Computed values

Crystal, Space group, Case, Method, Remark, Result, observed
Mg₃Zn₂Cd₃Te₈ (magnesium zinc cadmium telluride), "Pm, monoclinic", -, rSCAN, doubtful: it includes the strain energy of another functional's geometry, heat of formation -0.73 eV atom⁻¹, -
vacancy-ordered double perovskite Cs₂SnCl₆, -, -, DFT-PBEsol, -, mean atomic volume 30.6 Å³/atom, volume = 30.78 Å³/atom (diffraction)
ZrGeO4, I-4m2, -, rigid-ion Morse (force field), doubtful: it relaxed to a cell whose proportions differ from the given one's by over 8%, lowest Γ-point phonon frequency excluding acoustic modes (imaginary reported as negative) 162.7 cm⁻¹, -
monoclinic ZnWO₄, -, "+1.5% uniaxial deformation along [100], cell otherwise fixed", DFT-PBEsol, -, mean distance to the closest neighbouring atom 1.885 Å; minimum distance from Zn to its nearest neighbors 2.049 Å; d_max from Zn to its first coordination shell 2.212 Å, -
Ga₂PAs, "P3m1, trigonal", -, HSE06@PBE, -, calculated min. direct gap 1.712 eV, "GaP0.5As0.5 (alloy, F-43m): smallest direct gap = 2.04 eV (polycrystal, 1e+17 carriers per cm³, 300 K, electroreflectance)"
PtPdS₄ (platinum palladium sulfide), -, "2D form, -3% in-plane biaxial strain", rev-vdW-DF2, -, electron affinity 5.00 eV, -
intermetallic NiCoIn, "P6₃/mmc, hexagonal", -, SCAN, -, calculated electronic band gap 0.00 eV, -
WRuIrCo, Pmmm, -, LAK, -, electronic density of states near the Fermi level (within about 0.2 eV) 0.420 states/eV per atom; Fermi-surface average of vF 5.162 10⁵ m/s, -
intermetallic SrNi₃In₃, "Pmmn, orthorhombic", -, DFT-PBE, -, magnetic moment per atom 0.00 μB/atom, -
AlBN₂, "Pmm2, orthorhombic", under 1 GPa, GLLB-SC, -, effective mass of electrons 0.49 m_e, -
intermetallic Ti₂Ag, "I4/mmm, tetragonal", under 1.5 GPa, DFT-PBEsol, -, Fermi-surface average of vF 3.425 10⁵ m/s, -
WS₃ (tungsten sulfide), "P6/mmm, hexagonal", -, optB88-vdW, -, mean atomic volume 27.9 Å³/atom, -
Ru₂PS₂Br, "P2₁, monoclinic", +1.5% (001) biaxial strain, DFT (LDA), -, "strain energy Es 8.286 meV/atom; average in-plane normal stress (+ tensile, − compressive) 5.519 GPa", -
Al₈NAs₄Sb₃, "P3m1, trigonal", under 0.5 GPa, DFT-PBEsol, -, unit-cell parameter a 4.024 Å; c lattice constant 26.59 Å; mass density 3.984 g/cm^3; mean distance to the closest neighbouring atom 2.406 Å; minimum distance from Al to its nearest neighbors 1.854 Å; d_max from Al to its first coordination shell 2.669 Å, -
intermetallic CoAl, "R3̄m, rhombohedral", -, rSCAN, doubtful: it includes the strain energy of another functional's geometry, heat of formation -0.16 eV atom⁻¹, CoAl (ξ): formation enthalpy = -110 kJ/mol
Si₈C₇Ge, "Pm, monoclinic", +0.75% axial strain in the [001] direction, DFT-PBE, -, mean atomic volume 11.6 Å³/atom, -
intermetallic MnCoNi₆, "Pmm2, orthorhombic", +3% axial strain in the [001] direction, PET-OMat-S (machine-learned potential), -, strain energy Es 6.865 meV/atom; axial stress under uniaxial loading (tensile positive) 6.548 GPa, -
intermetallic Au₇Zn, "P2/m, monoclinic", -, DFT-PBEsol, -, electronic density of states near the Fermi level (within about 0.2 eV) 0.289 states/eV per atom, -
Sr2ZnBi2, Ibam, -, DFT (r2SCAN), -, d_max from Bi to its first coordination shell 2.830 Å, -
Tl₈C₄Te₂SeS, "R3m, rhombohedral", -1% (112̄0) biaxial strain, PET-OMat-S+D3(BJ) (machine-learned potential), -, "strain energy Es 1.622 meV/atom; average in-plane normal stress (+ tensile, − compressive) -1.030 GPa", -
thortveitite-type Cd₂As₂O₇, -, -, DFT-PBE, -, average distance from the As site to its 4 nearest neighbors 1.712 Å, -
Sn₅Zn₂O₇ (tin zinc oxide), "C2/m, monoclinic", -, DFT (r2SCAN), -, heat of formation -1.13 eV atom⁻¹, -
lithium formate monohydrate (LiCH₃O₃), -, -0.5% (001) biaxial strain, PBE+D3(BJ), -, lowest Γ-point phonon frequency excluding acoustic modes (imaginary reported as negative) 50.65 cm⁻¹, -
InYSc₂N₄ (indium yttrium scandium nitride), "Pmm2, orthorhombic", -, DFT-PBE, -, hole effective mass (harmonic mean over directions) 0.380 m_e, -
ZrWO5, C2, Amm2 order, r2SCAN+rVV10, -, mean atomic volume 14.2 Å³/atom, -
TiV₃O₈ (titanium vanadium oxide), "P2/m, monoclinic", under 5 GPa, DFT-PBEsol, -, mean atomic volume 9.7 Å³/atom, -
PtNiSi₂ (platinum nickel silicide), "Pmn2₁, orthorhombic", +0.75% axial strain in the [010] direction, MACE-MPA-0 (machine-learned potential), -, strain energy Es 0.365 meV/atom; axial stress under uniaxial loading (tensile positive) 1.111 GPa, -
orthorhombic NiGe, -, -2% (001) biaxial strain, DFT (LDA), -, electronic density of states near the Fermi level (within about 0.2 eV) 0.337 states/eV per atom, -
intermetallic Pt₃Al, "Pm3̄m, cubic", -, DFT-PBE, -, mean atomic volume 15.1 Å³/atom, -
SrAgAs, P63/mmc, -, DFT (r2SCAN), -, incompressibility 56 GPa, -
InGaS₂ (indium gallium sulfide), "P4/mmm, tetragonal", -, DFT (r2SCAN), -, heat of formation -0.47 eV atom⁻¹, -
CdZnTe2, P-4m2, "+2.4% biaxial strain in the (110) plane, other dimensions held", PBE+D3(BJ), -, "hole effective mass (harmonic mean over directions) 0.145 m_e; strain energy Es 9.939 meV/atom; average in-plane normal stress (+ tensile, − compressive) 2.050 GPa", -